Computed values

DFT-PBEsol gives trigonal AgInAsCl (P3m1) (+1% isotropic strain within the (0001) plane) (remark: without LO-TO splitting) a highest Γ-point phonon frequency of 230 cm^-1. PET-OMat-S (machine-learned potential) predicts that hexagonal ordered W0.5Mo0.5Co3 (P-6m2) (remark: without LO-TO splitting) has a highest Γ-point phonon frequency of 292 cm^-1. MACE-MPA-0 (machine-learned potential) gives orthorhombic NaNS2 (Imm2) (remark: doubtful: it relaxed to a cell whose proportions differ from the given one's by over 8%; without LO-TO splitting) a highest Γ-point phonon frequency of 860 cm^-1. PET-OMAD-S (machine-learned potential) gives tetragonal NaMgBi (P4/nmm) (remark: without LO-TO splitting) a highest Γ-point phonon frequency of 251 cm^-1. DFT-r2SCAN gives 3C-carborundum (F-43m) (remark: without LO-TO splitting) a highest Γ-point phonon frequency of 798 cm^-1. Measurements on it find a highest zone-centre phonon of 797.5 cm⁻¹ (3C (zinc blende), 292 K, FTIR reflectance). DFT-r2SCAN gives trigonal CdZnSSe (P3m1) (external pressure of 6 GPa) (remark: without LO-TO splitting) a highest Γ-point phonon frequency of 314 cm^-1. DFT-PBE gives Cd2PCl (P3m1) (on the lattice of Cd2AsCl) (remark: without LO-TO splitting) a highest Γ-point phonon frequency of 289 cm^-1. DFT-PBE gives rutile stannic oxide (P4_2/mnm) (+3% isotropic strain within the (001) plane) (remark: without LO-TO splitting) a highest Γ-point phonon frequency of 663 cm^-1. Experiment gives unstrained SnO2 (rutile (cassiterite), P42/mnm) a highest zone-centre phonon of 773 cm⁻¹ (Raman).